DFT results

## TiCrCN [R3m, rhombohedral]
DFT-r2SCAN results
remark: not the ground state
atomic volume: 9.4 A^3/atom

## intermetallic Ti2NbCo4Al5 [Pm, monoclinic], -0.75% biaxial strain in the (100) plane
MACE-MPA-0 (machine-learned potential) results
atomic volume: 13.6 A^3/atom

## ordered LaRu3Si0.5Ge1.5 [P-6m2, hexagonal], -2.4% biaxial strain in the (0001) plane
PET-MAD-S 1.6 (machine-learned potential) results
atomic volume: 16.9 A^3/atom

## intermetallic NbMn2 [P63/mmc, hexagonal]
DFT-PBE results
atomic volume: 13.2 A^3/atom

## RbAgI2 (rubidium silver iodide) [P-3m1, trigonal]
DFT-r2SCAN results
atomic volume: 37.7 A^3/atom

## Na2LiNi3O6 (sodium lithium nickel oxide) [P-1, triclinic], -4.5% biaxial strain in the (010) plane
PET-OMat-S (machine-learned potential) results
atomic volume: 9.2 A^3/atom

## Ga6NP2As3 [P3m1, trigonal]
GFN1-xTB (tight binding) results
atomic volume: 21.6 A^3/atom

## ZnGeAs2 [P-4m2, tetragonal]
DFT-PBEsol results
atomic volume: 22.4 A^3/atom
lab value: ZnGeAs2 (I-42d): volume = 22.40 Å³/atom (diffraction)

## PbBiFeTiO6 [Imm2, orthorhombic], -0.5% biaxial strain in the (100) plane
DFT-PBEsol results
atomic volume: 13.1 A^3/atom

## intermetallic W3Pt [Pm-3m, cubic]
MACE-MPA-0 (machine-learned potential) results
atomic volume: 15.7 A^3/atom

## Pb3CdSe4 (lead cadmium selenide) [R-3m, rhombohedral]
PET-OMat-S (machine-learned potential) results
atomic volume: 28.3 A^3/atom

## La2MnAlO6 (lanthanum manganese aluminum oxide) [P4/mmm, tetragonal]
PET-OMat-S (machine-learned potential) results
atomic volume: 11.6 A^3/atom